Simulation summary

[WC] Ga-Sn compound GaSn (P6_3/mmc): density of electronic states g(E) within roughly 0.2 eV on either side of the Fermi level = 0.476 states/eV per atom, average vF = 11.07 10⁵ m/s
[GGA-PBE] MoMn3Ge4 (R3): density of electronic states g(E) within roughly 0.2 eV on either side of the Fermi level = 0.547 states/eV per atom, spin polarisation in the vicinity of the Fermi level = 14.29 %, largest on-site spin moment = 2.450 μ_B
[GGA-PBE] Fe-Co-Mn compound Fe3CoMn3 (Cm), +0.5% (100) biaxial strain (remark: doubtful): density of electronic states g(E) within roughly 0.2 eV on either side of the Fermi level = 1.537 states/eV per atom
[WC] barium cobalt molybdenum oxide Ba2CoMoO6 (Fm-3m), at a pressure of 5 GPa: density of electronic states g(E) within roughly 0.2 eV on either side of the Fermi level = 0.435 states/eV per atom, spin polarisation in the vicinity of the Fermi level = -98.38 %, largest on-site spin moment = 2.608 μ_B [observed: Ba2CoMoO6 (Fm-3m) at ambient pressure: ordered moment = 2 μB (for Co, 4 K, neutron diffraction)]
[revTPSS] strontium cobalt zirconium oxide SrCo2ZrO6 (P4/mmm), at a pressure of 12 GPa (remark: doubtful): density of electronic states g(E) within roughly 0.2 eV on either side of the Fermi level = 0.146 states/eV per atom
[rev-vdW-DF2] GaB2N2P (P3m1): density of electronic states g(E) within roughly 0.2 eV on either side of the Fermi level = 0.131 states/eV per atom
[GGA-PBE] FeNiN (P4/mmm), +1.5% biaxial strain in the (001) plane: density of electronic states g(E) within roughly 0.2 eV on either side of the Fermi level = 0.769 states/eV per atom, average vF = 2.572 10⁵ m/s, spin polarisation in the vicinity of the Fermi level = -10.52 %, largest on-site spin moment = 2.337 μ_B, strain energy per atom = 4.919 meV atom⁻¹, average in-plane normal stress (+ tensile, − compressive) = 5.907 GPa
[GGA-PBEsol] GaSb (R-3m): density of electronic states g(E) within roughly 0.2 eV on either side of the Fermi level = 0.511 states/eV per atom, average vF = 12.89 10⁵ m/s
[GGA-PBEsol] NaCl-type SmO: density of electronic states g(E) within roughly 0.2 eV on either side of the Fermi level = 3.677 states/eV per atom, average vF = 0.557 10⁵ m/s, spin polarisation in the vicinity of the Fermi level = 95.96 %, largest on-site spin moment = 5.630 μ_B
[r²SCAN] Ni4SiPd3 (Pm), NM calculation: density of electronic states g(E) within roughly 0.2 eV on either side of the Fermi level = 1.207 states/eV per atom
[DFT-LDA] tungsten zirconium carbide W2ZrC3 (P-3m1): density of electronic states g(E) within roughly 0.2 eV on either side of the Fermi level = 0.462 states/eV per atom
[GGA-PBEsol] Pt3Zn3Sb2 (Pmm2), at 2 GPa: density of electronic states g(E) within roughly 0.2 eV on either side of the Fermi level = 0.392 states/eV per atom
[GGA-PBEsol] hexagonal Pt2Si, +2.4% (0001) biaxial strain: density of electronic states g(E) within roughly 0.2 eV on either side of the Fermi level = 0.193 states/eV per atom, strain energy per atom = 8.783 meV atom⁻¹, average in-plane normal stress (+ tensile, − compressive) = 4.234 GPa
[PBE+D3(BJ)] CeCuZn (Imm2): density of electronic states g(E) within roughly 0.2 eV on either side of the Fermi level = 2.011 states/eV per atom, spin polarisation in the vicinity of the Fermi level = 56.19 %, largest on-site spin moment = 0.491 μ_B
[GGA-PBE] lithium lanthanum lead phosphide LiLaPbP2 (Pmmm), -0.75% (001) biaxial strain: density of electronic states g(E) within roughly 0.2 eV on either side of the Fermi level = 0.293 states/eV per atom, average in-plane normal stress (+ tensile, − compressive) = -1.102 GPa
[r²SCAN] Mo-Pt compound MoPt (P4/mmm): density of electronic states g(E) within roughly 0.2 eV on either side of the Fermi level = 0.863 states/eV per atom, average vF = 4.539 10⁵ m/s
[GGA-PBE] Ti-W-Ru compound TiWRu2 (P4/mmm), +3% (001) biaxial strain: density of electronic states g(E) within roughly 0.2 eV on either side of the Fermi level = 0.854 states/eV per atom, average vF = 3.471 10⁵ m/s
[GGA-PBEsol] gamma′-Co4N, lattice fixed to that of Mn4N: density of electronic states g(E) within roughly 0.2 eV on either side of the Fermi level = 1.339 states/eV per atom, spin polarisation in the vicinity of the Fermi level = -79.99 %, polycrystalline shear modulus in the Voigt-Reuss-Hill approximation = 105.9 GPa, E_VRH = 275.9 GPa, stiffness matrix element C11 = 430.2 GPa, stiffness matrix element C12 = 135.9 GPa
[r²SCAN] tantalum vanadium sulfide TaVS5 (Pm): density of electronic states g(E) within roughly 0.2 eV on either side of the Fermi level = 0.373 states/eV per atom
[GGA-PBE] Mn-Pd-Zn compound Mn2PdZn (P4/mmm), -1.2% (001) biaxial strain (remark: not the ground state): density of electronic states g(E) within roughly 0.2 eV on either side of the Fermi level = 0.615 states/eV per atom, average vF = 4.198 10⁵ m/s, spin polarisation in the vicinity of the Fermi level = -41.11 %, largest on-site spin moment = 3.635 μ_B, strain energy per atom = 0.766 meV atom⁻¹, average in-plane normal stress (+ tensile, − compressive) = -0.648 GPa
[r²SCAN] lithium nickel oxide LiNiO2 (P4/mmm): density of electronic states g(E) within roughly 0.2 eV on either side of the Fermi level = 0.360 states/eV per atom, average vF = 3.857 10⁵ m/s, spin polarisation in the vicinity of the Fermi level = -11.76 %, largest on-site spin moment = 1.328 μ_B
[GGA-PBE] TlAlBi2 (P4/mmm) (remark: doubtful: the k-mesh, or the interpolation on it, may be too coarse): density of electronic states g(E) within roughly 0.2 eV on either side of the Fermi level = 0.444 states/eV per atom, average vF = 6.560 10⁵ m/s
[GGA-PBE] niobium aluminum nitride Nb4AlN5 (C2/m), -2% (100) biaxial strain: density of electronic states g(E) within roughly 0.2 eV on either side of the Fermi level = 0.339 states/eV per atom, average in-plane normal stress (+ tensile, − compressive) = -7.946 GPa
[r²SCAN] Th-Rh compound ThRh2 (P6_3/mmc), at a pressure of 4.5 GPa: density of electronic states g(E) within roughly 0.2 eV on either side of the Fermi level = 0.243 states/eV per atom
[GGA-PBEsol] aluminum indium gold antimonide AlInAu2Sb4 (P222): density of electronic states g(E) within roughly 0.2 eV on either side of the Fermi level = 0.504 states/eV per atom
[r2SCAN+rVV10] SnCd3Se2Te2 (P4mm): density of electronic states g(E) within roughly 0.2 eV on either side of the Fermi level = 0.197 states/eV per atom
[GGA-PBE] rock-salt HfC: density of electronic states g(E) within roughly 0.2 eV on either side of the Fermi level = 0.137 states/eV per atom
[GGA-PBEsol] SnSSe (P-6m2): density of electronic states g(E) within roughly 0.2 eV on either side of the Fermi level = 0.417 states/eV per atom
[DFT-LDA] FeCo3 (Cmmm), +1.2% biaxial strain in the (001) plane: density of electronic states g(E) within roughly 0.2 eV on either side of the Fermi level = 1.784 states/eV per atom, average vF = 2.111 10⁵ m/s, spin polarisation in the vicinity of the Fermi level = 10.57 %, largest on-site spin moment = 1.784 μ_B, strain energy per atom = 3.230 meV atom⁻¹, average in-plane normal stress (+ tensile, − compressive) = 4.464 GPa
[rVV10] PbSiCSn (R3m), [1-100], [0001] shear strain component = +0.75%: density of electronic states g(E) within roughly 0.2 eV on either side of the Fermi level = 0.388 states/eV per atom, average vF = 7.664 10⁵ m/s, strain energy per atom = -0.005 meV atom⁻¹, σ_shear = -0.015 GPa
[vdW-DF-C09] tantalum sulfide TaS2 (R-3m), -1% (0001) biaxial strain: density of electronic states g(E) within roughly 0.2 eV on either side of the Fermi level = 0.459 states/eV per atom, strain energy per atom = 2.339 meV atom⁻¹, average in-plane normal stress (+ tensile, − compressive) = -2.151 GPa
[GGA-PBEsol] cubic Laves phase ZrFe2: density of electronic states g(E) within roughly 0.2 eV on either side of the Fermi level = 0.871 states/eV per atom, spin polarisation in the vicinity of the Fermi level = -14.93 %, polycrystalline shear modulus in the Voigt-Reuss-Hill approximation = 74.44 GPa, E_VRH = 195.6 GPa, stiffness matrix element C11 = 251.7 GPa, stiffness matrix element C12 = 136.7 GPa [observed: shear modulus = 75.6 GPa (longitudinal and transverse sound velocities), Young's modulus = 186 GPa (polycrystal, sound velocities)]